hexagonal Ti3Pd3SiGe2 (P-62m) by LDA -> average DOS within approximately ±0.4 eV of the Fermi level 0.671 states/eV per atom
monoclinic Al4NAs3 (C2), V(As)^× center (site 1 of 2), 48-atom supercell by r2SCAN -> average DOS within approximately ±0.4 eV of the Fermi level 0.075 states/eV per atom
trigonal Al3P2As (P3m1), Se(As) center, 1/4 substitution by PBEsol -> calculated largest gap near EF 1.265 eV, calculated E_LUMO − E_HOMO 0.000 eV
orthorhombic Ta-Nb-W compound Ta2NbW13 (Amm2) by r2SCAN -> ρ 18.13 g/cm3, nearest-neighbor distance averaged over all atoms 2.751 Å, cell parameter a 6.382 Å, length of lattice vector b 9.035 Å, c lattice constant 9.036 Å, Ta–neighbour distance averaged over the 8 closest atoms 2.784 Å
monoclinic La3Y3P2S4 (Cm) by r2SCAN -> average DOS within approximately ±0.4 eV of the Fermi level 0.398 states/eV per atom, ΔE_mix vs. C2/m Y3PS2 and C2/m La3PS2 18.78 meV/atom
tetragonal Ti-Cr-Rh compound Ti5CrRh4 (P4/mmm), (110) surface, 4.2 Å thick by HSE06 (remark: doubtful) -> average DOS within approximately ±0.2 eV of the Fermi level 0.750 states/eV per atom
TaWSi4 (C2/m), Bi substituting for Si (next to 5 Si, 4 Ta and 1 W), 1 in 24 by TM -> average DOS within approximately ±0.4 eV of the Fermi level 0.245 states/eV per atom
trigonal cadmium mercury zinc sulfide (CdHg2Zn3S6) (P3m1), Bi(Zn) center (site 1 of 3), 1/12 substitution by r2SCAN -> ΔE_sub 2.90 eV
orthorhombic ordered K0.2Na0.8I (Immm) by TASK -> harmonic mean of the directional hole effective masses 1.147 m0
orthorhombic barium palladium boride (BaPd4B) (Pnma), (001) surface, 11.9 Å thick by PBEsol -> work function Φ 3.07 eV
orthorhombic rubidium silver oxide (RbAgO2) (Pmmm) by HSEsol -> calculated largest gap near EF 2.318 eV, calculated E_LUMO − E_HOMO 2.318 eV
SrAg3Ga (I4mm), (100) surface, 9.4 Å film by HSE06 (remark: doubtful) -> average DOS within approximately ±0.2 eV of the Fermi level 0.292 states/eV per atom
PdSnSe4, sheet by rev-vdW-DF2 -> electron affinity 5.09 eV
monoclinic Co-Rh-Pt-Al compound CoRhPtAl4 (C2/m) by PBEsol -> volume per atom 14.1 Å3/atom
Ta-W-Mo compound TaWMo, (100)-oriented slab, approximately 13 Å thick by HSEsol+SOC -> average DOS within approximately ±0.2 eV of the Fermi level 0.562 states/eV per atom
tetragonal Tl2CdGeSe4 (I-42m) by LDA -> volume per atom 25.0 Å3/atom
Sr2MgZn (R3m), (11-20) surface, 7.1 Å film by HSE06 (remark: doubtful: it includes the strain energy of another functional's geometry) -> surface energy 0.49 J/m²
triclinic scandium molybdenum carbide (Sc2Mo2C3) (P-1) by r2SCAN -> cell parameter a 3.198 Å, length of lattice vector b 5.468 Å, c lattice constant 5.705 Å, ρ 5.798 g/cm3, nearest-neighbor distance averaged over all atoms 2.122 Å, C–neighbour distance averaged over the 2 closest atoms 2.065 Å
ScFe4As2 (P42/mnm), (100) surface, 10.4 Å film by r2SCAN (remark: doubtful: it includes the strain energy of another functional's geometry) -> surface energy 1.41 J/m²
monoclinic BaTiO3 (barium titanate) (P2_1/m), (001) surface, 18.9 Å thick by HSE06 -> ionization potential 6.16 eV
NiAs-type barium oxide, (11-20) surface, 11.2 Å thick by r2SCAN -> electron affinity 0.57 eV [expt.: BaO (Fm-3m): electron affinity = 0.57 eV]
Co2CuAl4 (I4/mmm), (101) surface, 11.0 Å film by r2SCAN -> surface energy 1.52 J/m²
monoclinic La2Ti2O7 (lanthanum dititanate) (C2/m) by r2SCAN -> calculated minimum direct band gap 4.595 eV [expt.: La2Ti2O7 (layered perovskite, P21): band gap = 4.05 eV (powder, UV-Vis diffuse reflectance)]
rhombohedral In4SbAs3Sn4S4 (R3m) by r2SCAN -> average DOS within approximately ±0.4 eV of the Fermi level 0.118 states/eV per atom, ΔE_mix vs. R3m InSbSnS and R3m InAsSnS 2.342 meV/atom
rhombohedral Al7P2As3Sb2 (R3m), V(As)^× center (site 3 of 3), 56-atom simulation cell, with respect to the elemental phases by HSE06 (remark: doubtful: it includes the strain energy of another functional's geometry) -> energy of formation 4.46 eV
tetragonal Hf-Ni-Al compound HfNiAl5 (P4/mmm) by vdW-DF2 -> average DOS within approximately ±0.4 eV of the Fermi level 0.373 states/eV per atom
monoclinic Sr-Mg-Y compound SrMg9Y2 (C2/m), Cd(Mg) center (site 2 of 3), 1/27 substitution by HSE06 -> average DOS within approximately ±0.4 eV of the Fermi level 0.629 states/eV per atom
monoclinic Au-Ag compound Au5Ag2 (C2/c), (001) surface, 11.2 Å thick by r2SCAN -> surface energy 1.07 J/m²
tetragonal V-Pd-Ni compound VPdNi6 (P4/mmm) by PBEsol+DMFT -> largest long-lived d-shell local moment in the paramagnetic state 0.183 μB, max. d-shell μ_inst 1.911 μB
Ti4TaN4 (I4/m), (100) surface, 10.0 Å film by HSE06 -> calculated energy gap 0.00 eV
α-zinc orthovanadate by PBEsol+DMFT -> largest long-lived d-shell local moment in the paramagnetic state 0.000 μB, max. d-shell μ_inst 1.475 μB
trigonal ordered MgSe0.5Te0.5 (P3m1), (11-20) surface, 13.2 Å thick by HISS -> electron affinity 3.10 eV